Computed values

When tetragonal intermetallic AlLa2Y [I-4m2, tetragonal] is calculated with DFT-r2SCAN, the mean atomic volume is 29.7 Å³/atom.
When tetragonal strontium titanate is calculated with DFT-HSE06, the mean atomic volume is 11.8 Å³/atom. Experimentally, it has a volume of 11.84 Å³/atom (diffraction).
When monoclinic intermetallic TiRhZn [C2/c, monoclinic] is calculated with SG4, the mean atomic volume is 14.2 Å³/atom.
When cubic intermetallic ZrAgIn [F-43m, cubic] is calculated with DFT-r2SCAN, the mean atomic volume is 22.6 Å³/atom.
We ran HSE06+D3(BJ) on monoclinic In2Ga2SSe3 [Pm, monoclinic] and found that its mean atomic volume is 25.0 Å³/atom.
When orthorhombic intermetallic Ta5Ru [Cmmm, orthorhombic] is calculated with r²SCAN+SOC, the mean atomic volume is 17.1 Å³/atom.
We ran DFT-PBEsol on rhombohedral intermetallic Hf3Nb3Au2 [R32, rhombohedral] and found that its mean atomic volume is 18.4 Å³/atom.
We ran BEEF-vdW on orthorhombic Ga4AlP4As [Imm2, orthorhombic] (+0.8% biaxial strain parallel to (010)) and found that its mean atomic volume is 21.8 Å³/atom.
We ran DFT-HSE06 on Y3ScAu4 [P4/mmm] and found that its mean atomic volume is 22.3 Å³/atom.
We ran HSE06+D3 on monoclinic WMoSe4 (tungsten molybdenum selenide) [Cm, monoclinic] (under 6 GPa) and found that its mean atomic volume is 18.2 Å³/atom.
We ran OFR2 on tetragonal intermetallic BaMgAl3 [I-4m2, tetragonal] and found that its mean atomic volume is 24.6 Å³/atom.
When tetragonal intermetallic Cd3IrAu2 [P4/mmm, tetragonal] is calculated with DFT-HSE06, the mean atomic volume is 18.0 Å³/atom.